compound & symmetry & system & theory & remark & result & observed \\
\hline
ordered Hg0.25Mg0.75S0.75Se0.25 & No. 156 & - & DFT-PBEsol & without LO-TO splitting & ω_max(Γ) 374 1/cm & - \\
yttrium indium aluminum phosphide YInAlP3 & No. 107 & - & DFT-PBE & - & atomic volume 20.5 A^3/atom & - \\
Sn2CSi5 & No. 35 & -0.75% uniaxial strain along [010] & DFT-PBEsol & - & calculated energy band gap 0.00 eV & - \\
ordered TiGa0.5Al0.5 & No. 65 & +1.5% biaxial strain in the (100) plane, other dimensions held & DFT (LDA) & - & D(E) averaged from about 0.2 eV below to about 0.2 eV above E_F 0.861 states/eV per atom; average Fermi velocity 3.143 10⁵ m/s & - \\
Pb2Mg2SeTe3 & Pmmm & - & DFT-PBEsol & - & D(E) averaged from about 0.2 eV below to about 0.2 eV above E_F 0.054 states/eV per atom & - \\
yttrium hafnium oxide Y2HfO5 & No. 63 & - & MACE-MPA-0 (machine-learned potential) & - & heat of formation -3.72 eV/atom & - \\
K2CdSiSe4 & No. 82 & - & DFT-PBE & - & unit cell dimension a 7.540 angstrom; unit cell dimension c 8.773 angstrom; density 3.559 g cm⁻³; mean distance to the closest neighbouring atom 2.624 angstrom & - \\
Fe & Im-3m & started as bcc & DFT (LDA) & - & unit cell dimension a 2.750 angstrom; density 8.922 g cm⁻³; mean distance to the closest neighbouring atom 2.381 angstrom; minimum nearest-neighbour distance for Fe 2.381 angstrom & a = 2.866 Å (bcc, ferrite phase in carbon steel), density = 7.86 g/cm³ (α (bcc)) \\
Mo & - & - & DFT-PBE & - & atomic volume 15.8 A^3/atom & volume = 15.59 Å³/atom (diffraction) \\
lithium tantalum oxide LiTaO3 & No. 63 & -2% biaxial strain in the (100) plane & PET-OMAD-S (machine-learned potential) & without LO-TO splitting & ω_max(Γ) 899 1/cm & - \\
ordered Hf0.25Zr0.75S2 & No. 215 & - & DFT-PBEsol & - & heat of formation -1.41 eV/atom & - \\
Zn4SSe3 & Pm & - & PET-MAD-S 1.6+D3(BJ) (machine-learned potential) & - & atomic volume 21.6 A^3/atom & - \\
wurtzite InSb & - & at 0.5 GPa & DFT-PBEsol & - & atomic volume 33.9 A^3/atom & InSb (F-43m) at ambient pressure: volume = 34.12 Å³/atom (diffraction) \\
ordered GaSe0.5S0.5 & No. 186 & -1.5% biaxial strain in the (0001) plane & r2SCAN+D4 & - & calculated energy band gap 1.85 eV & - \\
lead zinc sulfide PbZnS2 & No. 166 & - & AM05 & doubtful: the gap is so narrow that the bands may be crossed or inverted & calculated energy band gap 0.12 eV & - \\
Pb3GeSn2 & No. 8 & - & DFT (r2SCAN) & - & atomic volume 36.2 A^3/atom & - \\
ordered Cd0.25Mg0.75O & No. 115 & - & MACE-MPA-0 (machine-learned potential) & - & elastic stiffness c44 55.25 GPa; Poisson's ratio from the Hill-averaged bulk and shear moduli 0.334; v_L (polycrystal) 6.226 km/s; shear sound speed (polycrystalline) 3.105 km/s; Debye temperature derived from elastic moduli 438.2 K & - \\
InGa3Se2S2 & P3m1 & +3% biaxial strain in the (0001) plane, other dimensions held & DFT (LDA) & - & conduction-band effective mass 0.09 m_0 & - \\
Pb3SiS8 & R-3m & -0.8% biaxial strain in the (0001) plane & PET-MAD-S 1.6 (machine-learned potential) & - & atomic volume 24.3 A^3/atom & - \\
Pt-Cu compound Pt3Cu & No. 47 & +1.2% uniaxial strain along [001] & MACE-MPA-0 (machine-learned potential) & - & total energy per atom referenced to zero strain 1.182 meV/atom; longitudinal stress in uniaxial tension (+) or compression (−) 2.050 GPa & - \\
BiYO2Te & No. 107 & - & DFT-PBE & - & calculated E_g^dir 1.671 eV & - \\
ordered Si0.5Ge0.5 & No. 40 & +3% shear strain between [001] and [010] & GFN1-xTB (tight binding) & without LO-TO splitting & ω_max(Γ) 429 1/cm & Si0.5Ge0.5 (diamond-type random alloy, Fd-3m): highest zone-centre phonon = 490 cm⁻¹ (film, 300 K, Raman scattering) \\
Zr2N2O & P1 & -4.5% uniaxial strain along [001], other dimensions held & DFT-PBE & - & mean distance to the closest neighbouring atom 2.076 angstrom; minimum first-shell coordination distance d_min of Zr 2.041 angstrom; longest Zr bond length in the first coordination shell 2.460 angstrom & - \\
Pd2CoNi & P-6m2 & - & SevenNet-0 (machine-learned potential) & - & elastic stiffness c44 41.86 GPa; Poisson's ratio from the Hill-averaged bulk and shear moduli 0.360; v_L (polycrystal) 4.669 km/s; shear sound speed (polycrystalline) 2.184 km/s; Debye temperature derived from elastic moduli 307.2 K & - \\
Ge2Ga2Te5 & No. 164 & - & rev-vdW-DF2 & - & D(E) averaged from about 0.2 eV below to about 0.2 eV above E_F 0.382 states/eV per atom & - \\
calcium nickel arsenide Ca2Ni12As7 & No. 174 & - & DFT-PBE & - & heat of formation -0.47 eV/atom & - \\
Fe4N & R-3m & - & DFT-PBEsol & - & atomic volume 9.7 A^3/atom & Fe4N (P-43m): volume = 10.89 Å³/atom (diffraction) \\
GaAlTe3 & C2/m & - & DFT (r2SCAN) & - & atomic volume 29.1 A^3/atom & - \\
BaNi2As2 & C2/m & - & DFT-PBEsol & - & minimum first-shell coordination distance d_min of Ni 2.319 angstrom; longest Ni bond length in the first coordination shell 2.373 angstrom & - \\
Pt4GeSi3 & Pmc21 & -1% uniaxial strain along [010] & PET-OMAD-S (machine-learned potential) & - & atomic volume 15.1 A^3/atom & - \\
BaCaTiNbO6 & No. 99 & at 15 GPa & DFT-PBEsol & - & DOS at E_F 0.186 states/eV per atom & - \\
barium ruthenium oxide Ba3Ru2O7 & No. 139 & -2% uniaxial strain along [001] & DFT-PBEsol & - & atomic volume 13.9 A^3/atom & - \\